When CoThI5Br (#1) is calculated with r²SCAN+U, the mean atomic volume is 42.0 Å³ per atom.

We ran r2SCAN on ZrBeB (P-6m2) and found that its crystal density is 5.23 g cm⁻³, its cohesive energy of the solid is 5.86 eV/atom and its Fermi-level density of states is 0.35 per eV per atom.

We ran HSE06 on SrCdO2 (R-3m) and found that its computed bandgap is 3.22 eV.

When FeO(OH) (#33) is calculated with PBE, the mean atomic volume is 13.7 Å³ per atom. Experimentally, FeO(OH) (Cmc21) has a volume of 9.31 Å³/atom (diffraction).